DFT results

crystal  space group  theory  volume [Å3/atom]  experimental value
InPO4  I4_1/amd, tetragonal  PBEsol  11.1  InPO4 (Cmcm): volume = 11.75 Å³/atom (diffraction)
PbThI6  Amm2  r²SCAN+rVV10  38.4  -
Re2VSi2  I4/mmm, tetragonal  PBEsol  13.1  -
B2 PdZr  -  r2SCAN  18.6  -
GaCuLa2Si  Cmcm, orthorhombic  PBEsol  22.9  -
KCaCO3F  P-6m2, hexagonal  r2SCAN  14.2  volume = 14.32 Å³/atom (293 K, diffraction)
AlScBeO4  Pnma, orthorhombic  r2SCAN  9.4  -
PtMnGe  Pnma, orthorhombic  r2SCAN  16.2  -
WZnO4  I-4, tetragonal  rev-vdW-DF2  24.3  WZnO4 (P2/c): volume = 11.03 Å³/atom (diffraction)
AlSbO4  I41md  r²SCAN+rVV10  10.2  -
Pt3PaGe  P4/nmm, tetragonal  r2SCAN  18.5  -
β-CuI  P6_3mc, hexagonal  r²SCAN+rVV10  26.7  volume = 28.51 Å³/atom (diffraction)
NiY2BaO5  Immm, orthorhombic  r²SCAN+U  13.7  volume = 13.63 Å³/atom (diffraction)
ThRhP  P-6m2  r2SCAN  19.7  -
K2MgTe2  Ibam  r²SCAN+rVV10  37.0  -
ThPBr  Pmmn, orthorhombic  r²SCAN+D4  32.1  -
Ni2BaSi2  I4/mmm, tetragonal  r2SCAN  19.5  Ni2BaSi2 (Cmcm): volume = 19.70 Å³/atom (diffraction)
K3Cu3Nb2Se8  C2/c  r²SCAN+rVV10  26.8  -
SmRh6ZnAs3  P-6m2  r2SCAN  15.5  -
HgCaO2  R-3m, rhombohedral  r2SCAN  17.2  -
KNiIn4  Cmcm  r2SCAN  24.1  -
MgY2Te4  Fd-3m, cubic  r²SCAN+rVV10  34.7  -
FePuC2  Amm2, orthorhombic  r2SCAN  12.6  -
La2SF4  R-3m, rhombohedral  r2SCAN  16.2  -